| Crystal | Symmetry | Method | Remark | Result | experiment |
|---|---|---|---|---|---|
| Ir2Ni15OsZn2 | No. 166 | r2SCAN meta-GGA | - | maximum local moment m_max 0.80 μB; saturation magnetisation μ_0M_s 0.61 T; magnitude of the spin polarisation P at the Fermi energy 52 %; ferromagnetic stabilization energy relative to the lowest competing magnetic order 29 meV per magnetic atom | - |
| Ba3Cr4P4 | No. 139 | r²SCAN+rVV10 | - | maximum local moment m_max 2.89 μB; saturation magnetisation μ_0M_s 0.00 T; magnitude of the spin polarisation P at the Fermi energy 0.00 %; ferromagnetic stabilization energy relative to the lowest competing magnetic order -203 meV per magnetic atom | - |
| C2NaZr6 | No. 166 | r2SCAN meta-GGA | the magnetic order is undecided | maximum local moment m_max 0.14 μB; saturation magnetisation μ_0M_s 0.03 T; magnitude of the spin polarisation P at the Fermi energy 9 % | - |
| Al2Au4Co2Si | No. 139 | r2SCAN meta-GGA | the magnetic order is undecided | maximum local moment m_max 0.77 μB; saturation magnetisation μ_0M_s 0.12 T; magnitude of the spin polarisation P at the Fermi energy 9 %; ferromagnetic stabilization energy relative to the lowest competing magnetic order 3 meV per magnetic atom | - |
| CaCoY2 | No. 62 | r2SCAN meta-GGA | - | maximum local moment m_max 1.26 μB; saturation magnetisation μ_0M_s 0.00 T; magnitude of the spin polarisation P at the Fermi energy 0.00 %; ferromagnetic stabilization energy relative to the lowest competing magnetic order -52 meV per magnetic atom | - |
| FeScSi | No. 62 | r2SCAN meta-GGA | - | maximum local moment m_max 2.43 μB; saturation magnetisation μ_0M_s 0.00 T; magnitude of the spin polarisation P at the Fermi energy 0.00 %; ferromagnetic stabilization energy relative to the lowest competing magnetic order -38.1 meV per magnetic atom | - |
| HgMnO6Te | No. 163 | r2SCAN meta-GGA | - | maximum local moment m_max 2.48 μB; saturation magnetisation μ_0M_s 0.00 T; ferromagnetic stabilization energy relative to the lowest competing magnetic order -3 meV per magnetic atom | - |
| Fe2ISc2 | No. 194 | r2SCAN meta-GGA | - | maximum local moment m_max 1.54 μB; saturation magnetisation μ_0M_s 0.00 T; magnitude of the spin polarisation P at the Fermi energy 0.00 %; ferromagnetic stabilization energy relative to the lowest competing magnetic order -5 meV per magnetic atom | - |
| BCo5NiSc2 | No. 107 | r2SCAN meta-GGA | - | maximum local moment m_max 1.03 μB; saturation magnetisation μ_0M_s 0.42 T; magnitude of the spin polarisation P at the Fermi energy 86 %; ferromagnetic stabilization energy relative to the lowest competing magnetic order 25.2 meV per magnetic atom | - |
| Ge24MoNaSn6Te32 | No. 160 | r²SCAN+rVV10 | - | maximum local moment m_max 2.23 μB; saturation magnetisation μ_0M_s 0.00 T; ferromagnetic stabilization energy relative to the lowest competing magnetic order -8 meV per magnetic atom | - |
| Cs7Sr4Ta6O20 | I4/mmm | r²SCAN+rVV10 | the magnetic order is undecided | maximum local moment m_max 0.04 μB; saturation magnetisation μ_0M_s 0.01 T; magnitude of the spin polarisation P at the Fermi energy 14 % | - |
| NaO7Rh2Y2 | No. 36 | r²SCAN+rVV10 | - | maximum local moment m_max 0.26 μB; saturation magnetisation μ_0M_s 0.00 T; ferromagnetic stabilization energy relative to the lowest competing magnetic order -12 meV per magnetic atom | - |
| N2NiO6 | No. 2 | r²SCAN+U+rVV10 | the magnetic order is undecided | maximum local moment m_max 1.72 μB; saturation magnetisation μ_0M_s 0.12 T; ferromagnetic stabilization energy relative to the lowest competing magnetic order -3 meV per magnetic atom | - |
| CuHfNaNd3O28S4Te4 | No. 1 | r²SCAN+U | 4f moments left out; the magnetic order is undecided | maximum local moment m_max 0.73 μB; saturation magnetisation μ_0M_s 0.02 T; ferromagnetic stabilization energy relative to the lowest competing magnetic order 0.0 meV per magnetic atom | - |
| Ca3NTe | No. 221 | r2SCAN meta-GGA | the magnetic order is undecided | maximum local moment m_max 0.02 μB; saturation magnetisation μ_0M_s 0.02 T; magnitude of the spin polarisation P at the Fermi energy 1 % | - |
| LiNi3O16W4 | No. 2 | r²SCAN+U | - | maximum local moment m_max 1.65 μB; saturation magnetisation μ_0M_s 0.23 T; magnitude of the spin polarisation P at the Fermi energy 100 %; ferromagnetic stabilization energy relative to the lowest competing magnetic order 10 meV per magnetic atom | - |
| Co5Na2O10 | No. 12 | r²SCAN+U+rVV10 | - | maximum local moment m_max 1.07 μB; saturation magnetisation μ_0M_s 0.00 T; ferromagnetic stabilization energy relative to the lowest competing magnetic order -4 meV per magnetic atom | - |
| NaO8Sr6 | No. 14 | r2SCAN meta-GGA | the magnetic order is undecided | maximum local moment m_max 0.35 μB; saturation magnetisation μ_0M_s 0.05 T; ferromagnetic stabilization energy relative to the lowest competing magnetic order 0.0 meV per magnetic atom | - |
| Co2BeSi | Fm-3m | r2SCAN meta-GGA | - | maximum local moment m_max 0.39 μB; saturation magnetisation μ_0M_s 0.00 T; magnitude of the spin polarisation P at the Fermi energy 0.00 %; ferromagnetic stabilization energy relative to the lowest competing magnetic order -10 meV per magnetic atom | - |
| B16Bi7CsHf12 | No. 156 | r2SCAN meta-GGA | the magnetic order is undecided | maximum local moment m_max 0.08 μB; saturation magnetisation μ_0M_s 0.02 T; magnitude of the spin polarisation P at the Fermi energy 4 % | - |
| LaRh2Al3 | P6/mmm | r2SCAN meta-GGA | the magnetic order is undecided | maximum local moment m_max 0.11 μB; saturation magnetisation μ_0M_s 0.06 T; magnitude of the spin polarisation P at the Fermi energy 31 % | - |
| AcCu7O32W8 | No. 5 | r²SCAN+U | the magnetic order is undecided | maximum local moment m_max 0.73 μB; saturation magnetisation μ_0M_s 0.13 T; magnitude of the spin polarisation P at the Fermi energy 100 %; ferromagnetic stabilization energy relative to the lowest competing magnetic order 0.0 meV per magnetic atom | - |
| BMn2Pd6 | No. 225 | r2SCAN meta-GGA | - | maximum local moment m_max 4.36 μB; saturation magnetisation μ_0M_s 0.85 T; magnitude of the spin polarisation P at the Fermi energy 49 %; ferromagnetic stabilization energy relative to the lowest competing magnetic order 28 meV per magnetic atom | - |
| C8Nb4Y4Zr3 | No. 12 | r2SCAN meta-GGA | the magnetic order is undecided | maximum local moment m_max 0.11 μB; saturation magnetisation μ_0M_s 0.06 T; magnitude of the spin polarisation P at the Fermi energy 47 % | - |
| DyMgNi4 | No. 216 | r2SCAN meta-GGA | 4f moments left out; the magnetic order is undecided | maximum local moment m_max 0.08 μB; saturation magnetisation μ_0M_s 0.03 T; magnitude of the spin polarisation P at the Fermi energy 10 %; ferromagnetic stabilization energy relative to the lowest competing magnetic order 0.0 meV per magnetic atom | - |
| Mn3V3O8 | P2/c | r2SCAN meta-GGA | - | maximum local moment m_max 3.91 μB; saturation magnetisation μ_0M_s 0.00 T | - |
| Co16Fe10Ga13NbNi8 | No. 25 | r2SCAN meta-GGA | the magnetic order is undecided | maximum local moment m_max 3.12 μB; saturation magnetisation μ_0M_s 1.16 T; magnitude of the spin polarisation P at the Fermi energy 7 %; ferromagnetic stabilization energy relative to the lowest competing magnetic order 0.0 meV per magnetic atom | - |
| Ag3O12PbRu4 | No. 160 | r2SCAN meta-GGA | - | maximum local moment m_max 1.32 μB; saturation magnetisation μ_0M_s 0.02 T; magnitude of the spin polarisation P at the Fermi energy 15 %; ferromagnetic stabilization energy relative to the lowest competing magnetic order -94 meV per magnetic atom | - |
| EuGe26Si26Se | R3m | r2SCAN meta-GGA | the magnetic order is undecided | maximum local moment m_max 6.61 μB; saturation magnetisation μ_0M_s 0.00 T; magnitude of the spin polarisation P at the Fermi energy 0.00 %; ferromagnetic stabilization energy relative to the lowest competing magnetic order -2 meV per magnetic atom | - |
| AuTi | No. 63 | r2SCAN meta-GGA | - | maximum local moment m_max 0.91 μB; saturation magnetisation μ_0M_s 0.00 T; magnitude of the spin polarisation P at the Fermi energy 0.00 %; ferromagnetic stabilization energy relative to the lowest competing magnetic order -9 meV per magnetic atom | AuTi (orthorhombic Pmma): ordered moment = 0.15 μB (for Ti, neutron diffraction) |
| RbBa3Ir6O19 | R3 | r2SCAN meta-GGA | - | maximum local moment m_max 0.40 μB; saturation magnetisation μ_0M_s 0.00 T; magnitude of the spin polarisation P at the Fermi energy 0.00 %; ferromagnetic stabilization energy relative to the lowest competing magnetic order -9 meV per magnetic atom | - |
| Mg2Ni2O9Ta2 | No. 165 | r²SCAN+U | - | maximum local moment m_max 1.71 μB; ferromagnetic stabilization energy relative to the lowest competing magnetic order -3 meV per magnetic atom | - |